[AM05] HfNbO4 (I-4m2), at 16 GPa: computed bandgap = 0.00 eV
[r2SCAN] HfZrGe2O8 (Cm), at 15 GPa (remark: without LO-TO splitting): highest Γ-point phonon frequency = 869 1/cm
[MVS] ScWN3 (R3c) (remark: doubtful): directional harmonic mean hole mass ⟨1/m_h*⟩⁻¹ = 1.405 m_0
[HSE06] ScCu2Si2 (Fmmm): near-Fermi-level density of states (DOS, window half-width ≈ 0.4 eV) = 0.185 states/eV per atom, frequency of the highest optical mode at Γ in the computed cell = 513.9 1/cm
[HSE06+D3(BJ)] orthorhombic CuGeO3 (Pmma), -0.5% uniaxial strain along [010] (remark: not the ground state; without LO-TO splitting): highest Γ-point phonon frequency = 901 1/cm; vs measured: unstrained CuGeO3 (orthorhombic, Pmma): highest zone-centre phonon = 880 cm⁻¹ (powder, 300 K, FT-Raman spectroscopy)
[Tersoff (force field)] ZnO (P63mc), -1% equibiaxial strain in (11-20) (remark: without LO-TO splitting): highest Γ-point phonon frequency = 699 1/cm
[PET-OMat-S (machine-learned potential)] Cu (Fm-3m), +1% uniaxial strain along [110]: cell volume per atom = 11.8 Å3/atom; vs measured: unstrained Cu (Fm-3m): volume = 11.81 Å³/atom (diffraction)
[HSEsol+SOC] PtSi (P4/nmm): cell volume per atom = 14.0 Å3/atom; vs measured: PtSi (Pnma): volume = 14.95 Å³/atom (diffraction)
[PBEsol] C (Fd-3m), +2.4% uniaxial strain along [111]: cell volume per atom = 5.8 Å3/atom; vs measured: unstrained C (Fd-3m): volume = 5.67 Å³/atom (293 K, diffraction)
[HSEsol] C15 ZrCr2 (Fd-3m): computed bandgap = 0.00 eV
[r2SCAN] ScZrIr2 (Fm-3m): cell volume per atom = 17.3 Å3/atom
[r2SCAN] Mo3Al2Si4 (C2): electron-phonon coupling constant λ = 0.406, electron MFP at room temperature = 4.887 nm
[PBEsol] Cu2HgSnS3Te (Cm): v_t (polycrystal) = 1.919 km/s, Debye temperature derived from elastic moduli = 226.5 K
[PBEsol] CaHOI (P63mc), at 1.5 GPa: cell volume per atom = 18.4 Å3/atom
[r2SCAN+D3(BJ)] In2Ga2Al3As7 (R3m): cell volume per atom = 24.0 Å3/atom
[PBEsol] Fe6AlGaSi4 (I4/mmm), +1.5% [001] uniaxial strain: cell volume per atom = 10.7 Å3/atom
[HSE06] MgCd3Te4 (Amm2): cell volume per atom = 34.9 Å3/atom
[MACE-MPA-0 (machine-learned potential)] HfNbP2 (R3m): lowest optical-branch frequency at the BZ center (negative for an imaginary mode) = 95.60 1/cm
[LAK] Ta5MoN6 (Imm2): ΔE_f = -1.14 eV/atom
[r2SCAN] CrMoPt8 (P4/m) (remark: without LO-TO splitting): highest Γ-point phonon frequency = 206 1/cm
[LDA] YAlCO (R-3m): computed bandgap = 0.53 eV
[HISS] Ta5V (Cmmm), +1.5% equibiaxial strain in (010): computed bandgap = 0.00 eV
[PBEsol] BaMnWO6 (P312): K_0 = 102 GPa
[r2SCAN+D3(BJ)] HfTiSe4 (P2/m), -2% equibiaxial strain in (100): near-Fermi-level density of states (DOS, window half-width ≈ 0.2 eV) = 0.138 states/eV per atom, E_strain = 8.796 meV/atom, mean in-plane stress σ_∥ (positive = tensile) = -2.982 GPa
[EAM (force field)] Zr4Au (I4/mmm): lowest optical-branch frequency at the BZ center (negative for an imaginary mode) = 57.65 1/cm
[HSE06] HgNi (Pm-3m): cell volume per atom = 15.1 Å3/atom; vs measured: HgNi (P4/mmm): volume = 13.98 Å³/atom (diffraction)
[HSE06] SnGe2SiO8 (Immm): average electron effective mass = 0.29 m_0
[PET-OMat-S (machine-learned potential)] Ni3In (P63/mmc), -0.8% [1-100] uniaxial strain: lowest optical-branch frequency at the BZ center (negative for an imaginary mode) = 80.34 1/cm
[optB86b-vdW] CrCo3 (Pm-3m), using the CrPd3 cell parameters: net magnetic moment μ = 1.02 μB per atom
[rigid-ion Morse (force field)] SrO (P63/mmc), initial structure: P63/mmc: energy relative to the rock-salt phase = 152.3 meV/atom
[PBEsol] PbTiSe3 (P-1): K_0 = 36 GPa
[LDA] Cs2Na3LiP2 (Pm): cell volume per atom = 27.9 Å3/atom